| compound | space group | case | functional | remark | result | experiment |
|---|---|---|---|---|---|---|
| γ'-MoC | P6₃/mmc, no. 194 | - | PET-MAD-S 1.6 (machine-learned potential) | - | E_f -0.1 eV/atom | MoC (phase not stated): formation enthalpy -2 kcal/mol (298 K) |
| cubic CoSe₂ | Pa-3, no. 205 | [111] axis strained uniaxially by +2% | PBE | - | volume 17 Å³/atom | unstrained CoSe2 (Pa-3): volume 16.76 Å³/atom (diffraction) |
| In3Al2As3Bi2 | R3m | - | HSE06 | doubtful: the step to a band edge, which was taken from another method's bands, may not hold here | theoretical band gap 0.0 eV | - |
| SnTiS₂Se₂ | - | 2D sheet | PBE | - | D(E) averaged from about 0.2 eV below to about 0.2 eV above E_F 0.153 states/eV per atom | - |
| Ti₃N₂O₃ | Cmc2₁, no. 36 | - | AM05 | - | theoretical band gap 1.7 eV | - |
| PbIn₆Au₂ | P-3m1, no. 164 | - | PBEsol | - | theoretical band gap 0.0 eV | - |
| Sc3C2I | P-3m1 | - | r2SCAN | - | E_f -0.9 eV/atom | - |
| ordered Hf₀.₆Zr₀.₄N | Immm, no. 71 | - | r2SCAN | - | D(E) averaged from about 0.2 eV below to about 0.2 eV above E_F 0.279 states/eV per atom | - |